Benchmark for PbRe2O6 (R-3m)

Lattice constant a
- calculated, PBE: 10.61 Å
- measured: 10.37 Å (rhombohedral phase I, 300 K, hexagonal setting, powder XRD)

Lattice constant c
- calculated, PBE: 11.31 Å
- measured: 11.118 Å (rhombohedral phase I, 300 K, hexagonal setting, powder XRD)